DFT results

Formula	Space group	Method	Result	measured
SiPN	Pnma	a learned potential, which relaxed it where DFT didn't	volume from machine-learning force field relaxation without DFT refinement 13.87 Å³/atom; formation energy after relaxation with a machine-learned potential only -0.639 eV atom⁻¹; distance to the convex hull for the structure optimised solely with a machine-learnt potential 136 meV/atom	-
Gd2LuFeO6	Cmc2_1	DFT-r2SCAN	calculated density 7.94 g/cm^3; energy above the convex hull of competing phases 19 meV/atom; atomisation energy per atom 6.66 eV atom⁻¹	-
AgCuF8	Imm2	DFT-PBE	volume 13.7 Å³/atom	-
Li3Sc3Pd2Sn3	P3m1	DFT-r2SCAN	calculated E_gap 0.00 eV	-
RbSbF6	R-3	PBE0	calculated E_gap 8.52 eV	-
InAl2P3	P3m1	r2SCANh	calculated E_g (direct) 2.97 eV; calculated density 3.28 g/cm^3; energy above the convex hull of competing phases 28 meV/atom	-
MnRhTe	F-43m	r2SCAN+rVV10	ΔE_f -0.45 eV atom⁻¹	-
Li2NiTiO4	P2/m	r2SCAN+U	volume 9.0 Å³/atom	-
BiSiTe3	R-3	DFT-HSE06	calculated E_g (direct) 1.24 eV; bandgap calculated with spin–orbit coupling (SOC) 0.40 eV	band gap 0.25 eV (infrared absorption edge)
Sc(SO4)Br	Pnma	DFT-HSE06	calculated E_g (direct) 4.90 eV	-
cristobalite-like GeSe2	I-42d	G₀W₀@r2SCAN	lowest direct r2SCAN+G0W0 bandgap 3.00 eV; direct QP gap minus fundamental QP gap (G_0W_0 from r2SCAN) 0.23 eV	GeSe2 (P21/c): band gap 2.5 eV (crystalline)
lithium chloride	P6_3/mmc	r2SCAN0	magnetization M 0.00 μB/atom	-
Zr4SiBi2	I4/mcm	DFT-PBE	ΔE_f -0.60 eV atom⁻¹	-
Tl2AgAsS4	I-42m	r2SCAN+rVV10	calculated density 6.13 g/cm^3; energy above the convex hull of competing phases 21 meV/atom; atomisation energy per atom 3.18 eV atom⁻¹	-
CaBeSiO4	P1	DFT-r2SCAN	ΔE_f -3.19 eV atom⁻¹	-
Cr3GeC	Pm-3m	DFT-r2SCAN	largest atom-resolved magnetic moment 2.35 Bohr magnetons; volume magnetization μ_0M 0.00 T; magnitude of the spin polarization at the Fermi level 0.0 %; energy of the lowest non-ferromagnetic order relative to the ferromagnetic state -54 meV per magnetic atom	-
Cs4Zr3Br12	R-3m	r2SCAN+rVV10	magnetization M 0.00 μB/atom	-
MoSi2-type Zr2Pd	I4/mmm	DFT-PBE	calculated density 7.91 g/cm^3; energy above the convex hull of competing phases -46 meV/atom; atomisation energy per atom 5.86 eV atom⁻¹; total DOS at the Fermi energy 0.70 per eV per atom	Zr2Pd (amorphous): density 7.97 g/cm³ (melt-spun metallic glass, nominal composition)
gamma-manganese(III) oxide hydroxide	-	r2SCAN+U	largest atom-resolved magnetic moment 3.40 Bohr magnetons; volume magnetization μ_0M 1.39 T; energy of the lowest non-ferromagnetic order relative to the ferromagnetic state 8 meV per magnetic atom	-
RbNaCO3	P6_3/mmc	DFT-r2SCAN	magnetization M 0.00 μB/atom	-
Ag2OsBr6	R-3	DFT-r2SCAN	calculated density 5.78 g/cm^3; energy above the convex hull of competing phases -4 meV/atom; atomisation energy per atom 2.77 eV atom⁻¹	-
RhS2	Pa-3	DFT-PBE	magnetization M 0.00 μB/atom	-
TbHTe	P-6m2	r2SCAN+rVV10	shear modulus of elasticity 59 GPa; elastic modulus (E) 142 GPa	-
Mg4NiO5	I4/m	r2SCAN+U	ΔE_f -2.69 eV atom⁻¹	-